{"compound": "Na2ThAs2 (10-11)", "space_group": "P-3m1, No. 164", "system": "17.2 Å film", "method": "HISS", "calculated lowest direct bandgap [eV]": 0.749}
{"compound": "BeCd2SeTe2 (1 0 0)", "space_group": "I-4m2, No. 119", "system": "8.5 Å film", "method": "r2SCAN", "calculated lowest direct bandgap [eV]": 1.800}
{"compound": "WMoS2Se2", "space_group": "Pmc2_1, No. 26", "system": "two-dimensional structure, 1 layer", "method": "rev-vdW-DF2", "calculated lowest direct bandgap [eV]": 1.621, "experiment": "WMoS2Se2 (alloy, P63/mmc): optical gap = 1.74 eV (nanostructure, UV-Vis absorbance)"}
{"compound": "CsAlSe2 (0 0 1)", "space_group": "C2/c, No. 15", "system": "16.6 Å film", "method": "HSEsol", "calculated lowest direct bandgap [eV]": 3.446}
{"compound": "CaLa2HfO6 (0 1 0)", "space_group": "P2_1/c, No. 14", "system": "9.0 Å film", "method": "r2SCAN", "calculated lowest direct bandgap [eV]": 3.827}
{"compound": "BaZnP", "system": "(010) film, about 12 Å thick (on the ordered crystal's own axes), with Hg for the outermost Zn", "method": "PBEsol", "calculated lowest direct bandgap [eV]": 0.309}
{"compound": "CdS (0 1 0)", "space_group": "Pmmn, No. 59", "system": "12.7 Å film", "method": "HSE06", "calculated lowest direct bandgap [eV]": 2.482, "experiment": "bulk CdS (hexagonal, P63mc): band gap = 2.42 eV"}
{"compound": "ordered Si0.5Ge0.25Sn0.25 (0 1 0)", "space_group": "Fmm2, No. 42", "system": "14.5 Å film, hydrogen-capped", "method": "HISS", "calculated lowest direct bandgap [eV]": 1.372}
{"compound": "Cs2CuAuCl6", "space_group": "I4/mmm, No. 139", "method": "r2SCAN", "calculated lowest direct bandgap [eV]": 0.516}
{"compound": "Rb2ZrBr6", "system": "slab cut parallel to the (111) plane, about 12 Å thick (on the ordered crystal's own axes), with Tl for the outermost Rb", "method": "HSE06", "calculated lowest direct bandgap [eV]": 3.857}
{"compound": "RbIF", "system": "slab cut parallel to the (101) plane, about 8 Å thick (on the ordered crystal's own axes), with Na for the outermost Rb", "method": "HSE06", "calculated lowest direct bandgap [eV]": 2.508}
{"compound": "SrZnBiH (11-20)", "space_group": "P3m1, No. 156", "system": "11.2 Å film", "method": "PBEsol", "calculated lowest direct bandgap [eV]": 1.112}